The (100) surface of KAgSb₂S₄ in C2, No. 5 (13.6 Å film) was studied in PBE+D3 (remark: doubtful: it includes the strain energy of another functional's geometry), where its surface energy per unit area equals 0.24 J/m2.
GaAl5P6 in P3m1 was studied in DFT (PBEsol), where its cell length a equals 3.857 Å and its c-axis lattice parameter equals 19.01 Å.
A neutral Si-on-S antisite in MgAg2SiS4 in I-4 (32-atom cell) was studied in DFT (PBEsol), where its net spin magnetic moment per cell equals 1.998 μB and its maximum local spin moment equals 0.342 μB.
The (010) surface of Cs₂O₆BrCl in Cm, No. 8 (6.4 Å film) was studied in HSE06@PBE, where its theoretical smallest valence-to-conduction band gap at the same k-point equals 5.939 eV.
An As_S center in B₂S₂Te in I4₁md, No. 109 (1 in 12) was studied in DFT (PBE), where its theoretical largest spacing between adjacent energy levels near the Fermi level equals 1.078 eV and its theoretical energy of the lowest unoccupied state relative to the highest occupied state equals 0.000 eV.
Within rVV10, a 2D form of MoPtS₃Se in Pm, No. 6 (3 layers) is found to have a maximum local spin moment of 0.000 μB.
The (110) surface of L10 PtFe in P4/mmm, No. 123 (3.8 Å film) was studied in SevenNet-0 (machine-learned potential), where its surface energy per unit area equals 1.50 J/m2.
Within DFT (PBE), the (100) surface of zinc tin oxide ZnSnO₃ in C2/m, No. 12 (18.9 Å film) is found to have an electron affinity χ of 5.51 eV.
Within DFT (PBEsol), the (010) surface of Zn5S3SeTe in Imm2 (7.9 Å film) is found to have a theoretical energy band gap of 1.49 eV.
Experimentally, Zr2Si (I4/mcm) has a volume of 19.29 Å³/atom (diffraction). Within PET-MAD-S 1.6 (machine-learned potential), the zirconium silicide Zr₂Si in I4/mcm, No. 140 is found to have an atomic volume of 19.6 Å³ per atom.
Within DFT (PBE), the (110) surface of PdZnAl in F-43m (8.3 Å film) is found to have a near-Fermi-level density of states (DOS, window half-width ≈ 0.2 eV) of 0.383 states/eV per atom.
Within revTPSS, ordered PbTe₀.₇₅S₀.₂₅ in Pm3̄m, No. 221 (remark: doubtful: so small a gap may close between the k-points) is found to have a theoretical energy band gap of 0.02 eV.
The (111) surface of intermetallic MgZr₃ in Pm3̄m, No. 221 (5.1 Å film) was studied in DFT (PBE), where its workfunction equals 3.96 eV.
Within WC, Ru2TaNbO8 in Immm is found to have a near-Fermi-level density of states (DOS, window half-width ≈ 0.4 eV) of 0.643 states/eV per atom.
The (11-20) surface of In2AlP2As in P3m1 (8.2 Å film) was studied in PET-OMAD-S+D3(BJ) (machine-learned potential), where its surface energy per unit area equals 0.91 J/m2.
In experiments on Cs4PbBr6 (R-3c), the volume is 42.74 Å³/atom (293 K, diffraction). Within PET-OMat-S (machine-learned potential), zero-dimensional perovskite Cs4PbBr6 in R-3c is found to have an atomic volume of 45.7 Å³ per atom.
An As_Te center (site 7 of 7) in GeBi₃SbTe₇ in P3m1, No. 156 (4.76% As) was studied in DFT-LDA, where its theoretical energy of the lowest unoccupied state relative to the highest occupied state equals 0.000 eV.
Within SevenNet-0 (machine-learned potential), the (100) surface of gamma′-Cu₃Al (4.2 Å film) is found to have a surface energy per unit area of 1.20 J/m2.
Within DFT (PBEsol), the (112̄0) surface of intermetallic PdAu in P6̄m2, No. 187 (8.4 Å film) is found to have a near-Fermi-level density of states (DOS, window half-width ≈ 0.2 eV) of 0.933 states/eV per atom.
Within PBE+D3(BJ), a Sc_Hf center (next to 6 S) in ordered HfS₁.₅Se₀.₅ in P3m1, No. 156 (under -1.5% of biaxial strain in the (0001) plane, 1 in 8) is found to have a cell length a of 3.578 Å, a c-axis lattice parameter of 11.58 Å, a mean dopant–neighbour distance over the 6 closest atoms of 2.547 Å and a relative change in volume per atom of -1.330 %.
The (010) surface of indium gallium aluminum phosphide InGaAlP₃ in Imm2, No. 44 (4.0 Å film) was studied in optB88-vdW, where its electron affinity χ equals 3.85 eV.
The (100) surface of hafnium vanadium silicide HfVSi in P4/nmm, No. 129 (3.6 Å film) was studied in r2SCAN meta-GGA, where its workfunction equals 3.95 eV.
A slab model of the (112̄0) surface of ordered Hg₀.₅Cd₀.₅Se (about 9 Å thick, with S for the outermost Se) was studied in HSE03, where its theoretical energy band gap equals 1.74 eV.
Within DFT (PBE), a neutral C interstitial in δ-MoN in P63mc (32-atom cell, N-rich) is found to have a defect formation energy of 3.62 eV.
the hafnium tungsten oxide HfWO₄ in Cmmm, No. 65 was studied in DFT (PBEsol), where its Debye temperature Θ_D from the average sound velocity equals 417.3 K.
A 2D form of BiSb₃Se₂Te₄ in Cm, No. 8 (2 layers) was studied in DFT-LDA, where its valence band maximum below the vacuum level equals 5.08 eV.
intermetallic CoPdNi in P3m1, No. 156 was studied in RPBE, where its near-Fermi-level density of states (DOS, window half-width ≈ 0.2 eV) equals 1.188 states/eV per atom, its average v_F equals 3.059 10⁵ m/s, its spin polarisation near the Fermi level equals -72.72 % and its maximum local spin moment equals 1.849 μB.
Within DFT (PBE), ordered CoGa₀.₅Al₀.₅ in P4/mmm, No. 123 is found to have a formation enthalpy of -0.42 eV atom⁻¹.
Within DFT (PBEsol), the (110) surface of Al in Fm-3m (14.2 Å film) is found to have a near-Fermi-level density of states (DOS, window half-width ≈ 0.2 eV) of 0.431 states/eV per atom.
The (001) surface of α-Sr₂VO₄ (18.8 Å film) was studied in DFT (PBEsol), where its near-Fermi-level density of states (DOS, window half-width ≈ 0.2 eV) equals 0.349 states/eV per atom, its spin polarisation near the Fermi level equals 83.43 % and its maximum local spin moment equals 0.573 μB.
Te substituting for Sb in Al4P2AsSb in R3m (1 in 4) was studied in PET-OMat-S (machine-learned potential), where its substitutional energy equals -0.42 eV.
δ-TiN was studied in DFT-LDA (remark: doubtful: the k-mesh, or the interpolation on it, may be too coarse), where its near-Fermi-level density of states (DOS, window half-width ≈ 0.4 eV) equals 0.391 states/eV per atom.